The (0001) surface of rhombohedral Ni5O8 (R-3m, #166) was studied in r2SCAN+U, where its ionisation energy equals 5.1 eV.

Within r2SCAN+rVV10, the (100) surface of cubic cadmium(II) selenide (I432, #211) is found to have an ionisation energy of 5.8 eV. In experiments on CdSe (P63mc), the ionisation energy is 6.6 eV (photoemission threshold).

The (110) surface of tetragonal Na2ZnSnO4 (I-42m, #121) was studied in r2SCAN, where its ionisation energy equals 4.9 eV.

Within r2SCAN, the (210) surface of orthorhombic Ca2BN2H (Pnma, #62) is found to have an ionisation energy of 4.5 eV.

Within r2SCAN, the (10-2) surface of monoclinic Mo2B2O9 (P2_1/c, #14) is found to have an ionisation energy of 8.3 eV.

Within r2SCAN, the (110) surface of orthorhombic strontium carbonate (Cmcm, #63) is found to have an ionisation energy of 5.5 eV.

The (11-20) surface of ZnAlSbSe (R3m) was studied in r2SCAN+rVV10, where its ionisation energy equals 5.2 eV.

The (001) surface of tetragonal AuGaTe2 (I-42m, #121) was studied in r2SCAN, where its ionisation energy equals 5.5 eV.

Within r2SCAN, the (001) surface of orthorhombic Ca2ReO4 (Pbca, #61) is found to have an ionisation energy of 2.5 eV.

The (100) surface of monoclinic KSbTeSe (P2_1/c, #14) was studied in r2SCAN+rVV10, where its ionisation energy equals 5.3 eV.

The (10-1) surface of Mg2(CH2O2N)(BO3) (C2) was studied in r2SCAN+rVV10, where its ionisation energy equals 6.4 eV.

Within r2SCAN+rVV10, the (101) surface of CoBr2 (Pnma) is found to have an ionisation energy of 6.3 eV.

Within r2SCAN, the (11-20) surface of trigonal CaSi10N14 (P3m1, #156) is found to have an ionisation energy of 5.7 eV.

Within r2SCAN, the (110) surface of cubic SrMn3O4 (P-43m, #215) is found to have an ionisation energy of 3.3 eV.

Within r2SCAN+rVV10, the (0001) surface of MgAl2Se4 (P-3m1) is found to have an ionisation energy of 5.2 eV.

The (0001) surface of MgBe2P2 (P-3m1) was studied in r2SCAN, where its ionisation energy equals 4.8 eV.